- GaTiFe₂ in Fm-3m, #225: r2SCAN+rVV10 volume 13.1 Å³/atom [experiment: volume 12.54 Å³/atom (diffraction)]
- VCrF₅ in C2/c, #15, element: V: r2SCAN+U+V mean U by linear response in r2SCAN 5.26 eV, mean V to the ligands by linear response in r2SCAN 1.39 eV
- Ga₆CrTi₁₁ in P-31m, #162: r²SCAN states at Fermi level 0.55 per eV per atom
- WBO₄ in I4₁/amd, #141: r2SCAN+U bulk modulus 277 GPa